DFT results

- SrSiVBiO₈ in P3, no. 143: LDA+U calculated E_gap 1.29 eV
- Rb2AuCuTe2 in C2/m: DFT (PBEsol) transverse elastic wave velocity in the polycrystal 0.881 km s⁻¹, θD^el 87.94 K
- TiTaCoSi₂ in I4̄m2, no. 119: r2SCAN meta-GGA total magnetic moment per atom 0.47 μB/atom
- Ag2CoNiAl4 in P4mm: PBEsol+SOC electronic density of states near the Fermi level (within about 0.2 eV) 0.321 states/eV per atom, largest on-site spin moment 0.508 μB, maximum absolute local orbital moment 0.021 μB
- WS2 in P-6m2, +1.5% biaxial strain in the (0001) plane: r2SCAN+D3(BJ) atomic volume 19.0 Å³/atom; vs experiment: unstrained WS2 (R3m): volume = 17.74 Å³/atom (diffraction)
- TiCr₂AlC₂ in P6₃/mmc, no. 194, applied [112̄0]–[0001] shear of +1.12%: PBEsol+DMFT calculated E_gap 0.00 eV
- Rb4IrO4 in C2/m: r2SCAN meta-GGA total magnetic moment per atom 0.33 μB/atom
- Pt₂MnGa in Fm3̄m, no. 225: DFT (PBEsol) electronic density of states near the Fermi level (within about 0.2 eV) 0.512 states/eV per atom, Fermi-surface average of vF 6.113 10⁵ m/s, spin polarization near EF -17.85 %, largest on-site spin moment 3.671 μB